* tetragonal ordered Na$_{0.8}$Li$_{0.2}$Br (I4/mmm), ε_[001] = -0.5%, uniaxial: GGA-PBE E$_{strain}$ 0.073 meV per atom, uniaxial tensile stress (negative in compression) -0.178 GPa
* tetragonal Zr$_2$CN (P4/mmm): GGA-PBE lowest ω$_{opt}$(Γ) (< 0 if imaginary) 211.5 1/cm
* tetragonal ordered ScTa$_{0.5}$Nb$_{0.5}$O$_4$ (I$\bar{4}$), (001) plane strained biaxially by -2%: GGA-PBEsol electron effective mass 2.91 m₀
* WP (P-6m2): GGA-PBE volume per atom 14.6 A^3/atom [expt.: WP (Pnma): volume 14.39 Å³/atom (diffraction)]
* orthorhombic TiNbRh$_4$Al$_2$ (Pmm2), in the TiNbCo$_4$Al$_2$ lattice: GGA-PBEsol average nearest-neighbor distance 2.484 Å, average nearest-neighbor distance at the 12-coordinate Rh site 2.608 Å
* trigonal Ge$_3$C (P3m1): rev-vdW-DF2 electronic density of states near the Fermi level (within about 0.2 eV) 0.111 states/eV per atom
* tetragonal CdCl$_2$ (P$\bar{4}$m2): PBE+D3(BJ) static dielectric constant κ 8.2
* cubic perovskite CsCaF$_3$ (Pm$\bar{3}$m): GGA-PBE (remark: doubtful) directionally averaged hole effective mass (harmonic mean) 3.725 m₀
* Pb3Ge2Si (P3m1), at 0.5 GPa: GGA-PBE relative volume variation -1.296 %
* ZrTiCo2Sb2 (P-4m2): r2SCAN+rVV10 (remark: doubtful) electron effective mass 1.73 m₀
* Mo2SeTe3 (P3m1), +0.5% biaxial strain in the (0001) plane: GW (G₀W₀@PBE) calculated electronic band gap 0.92 eV
* rhombohedral Ag$_4$AsF (R$\bar{3}$m): PW91 electronic density of states near the Fermi level (within about 0.2 eV) 0.182 states/eV per atom